{"formula": "ZnO", "xc": "r²SCAN", "remark": "without LO-TO splitting", "top zone-centre optical mode [cm⁻¹]": 543, "lab value": "highest zone-centre phonon = 552 cm⁻¹ (the silent B1 mode, at 10 K, by inelastic neutron scattering, on a single crystal)"}